Computed values

DFT-r2SCAN gives monoclinic CuAgZr$_{4}$ (C2/m) (uniaxial strain ε = +2.25% along [010]) an average volume per atom of 20.5 Å3/atom.
PBE+U predicts that Sr2In3MnO8 (P21) has an average volume per atom of 15.4 Å3/atom.
DFT-PBEsol predicts that tetragonal Cu$_{3}$NiRu (I4mm) (-1.6% biaxial strain parallel to (110)) has an average volume per atom of 11.5 Å3/atom.
PET-OMat-S (machine-learned potential) predicts that rhombohedral PrCd$_{3}$ (R$\bar{3}$m) has an average volume per atom of 24.9 Å3/atom.
PET-OMat-S (machine-learned potential) gives hexagonal AcN (P6$_{3}$mc) (-0.75% biaxial strain parallel to (0001)) an average volume per atom of 25.1 Å3/atom.
Measurements on unstrained CuMnO2 (C2/m) find a volume of 11.38 Å³/atom (diffraction). SevenNet-l3i5 (machine-learned potential) gives CuMnO2 (C2/m) (+0.75% uniaxial strain along [010]) an average volume per atom of 12.2 Å3/atom.
PBEsol+D3(BJ) gives Al2PAs (P3m1) (+1.2% biaxial strain in the (0001) plane) an average volume per atom of 21.4 Å3/atom.
DFT-PBE predicts that orthorhombic Co$_{2}$MoTiSi$_{2}$ (Pmc2$_{1}$) has an average volume per atom of 12.7 Å3/atom.
SevenNet-l3i5 (machine-learned potential) predicts that orthorhombic Ti$_{2}$HfPb$_{3}$S$_{9}$ (Cmmm) has an average volume per atom of 23.2 Å3/atom.
DFT-PBE predicts that B2 RhAl (Pm-3m) has an average volume per atom of 13.6 Å3/atom.
When unstrained ZrGeO4 (I41/a) is measured, the volume is 10.41 Å³/atom (diffraction). PBEsol+D3(BJ)-ATM predicts that ZrGeO4 (I-4m2) (+1.5% biaxial strain in the (110) plane) has an average volume per atom of 12.5 Å3/atom.
PBE+D3(BJ) predicts that hexagonal GaS (P6$_{3}$/mmc) (initially NiAs-type) has an average volume per atom of 17.8 Å3/atom.
DFT-r2SCAN predicts that orthorhombic TaZrSi$_{2}$ (Pmc2$_{1}$) has an average volume per atom of 16.3 Å3/atom.
RPBE gives orthorhombic Sn$_{2}$CuAg (Pmma) an average volume per atom of 22.5 Å3/atom.
SevenNet-l3i5 (machine-learned potential) predicts that triclinic ZrHf$_{3}$O$_{8}$ (P$\bar{1}$) has an average volume per atom of 11.4 Å3/atom.
DFT-PBE predicts that rhombohedral SnMg$_{2}$SiO$_{6}$ (R3) has an average volume per atom of 10.3 Å3/atom.
DFT-r2SCAN gives tetragonal SnTiPb$_{2}$O$_{6}$ (I4mm) (+1.6% biaxial strain parallel to (001)) an average volume per atom of 13.3 Å3/atom.
DFT-PBE predicts that VP2 (P6/mmm) has an average volume per atom of 13.2 Å3/atom.
DFT-PBEsol predicts that triclinic ZnCdMgO$_{3}$ (P1) (P1 ordering, 69% unlike pairs) has an average volume per atom of 13.2 Å3/atom.
DFT-PBE gives trigonal ZnCdS$_{2}$ (P3m1) (P3m1 ordering, 25% unlike pairs) an average volume per atom of 22.9 Å3/atom.
DFT (LDA) gives trigonal Hg$_{3}$SeTe$_{2}$ (P3m1) (remark: doubtful) an average volume per atom of 31.5 Å3/atom.
MEAM (force field) gives orthorhombic Fe$_{3}$Ni$_{2}$ (Immm) an average volume per atom of 11.6 Å3/atom.
DFT-PBE predicts that Ti3Al5 (P4/mmm) has an average volume per atom of 16.0 Å3/atom.
DFT-r2SCAN gives CuAu-ordered AlGaN$_{2}$ an average volume per atom of 10.9 Å3/atom.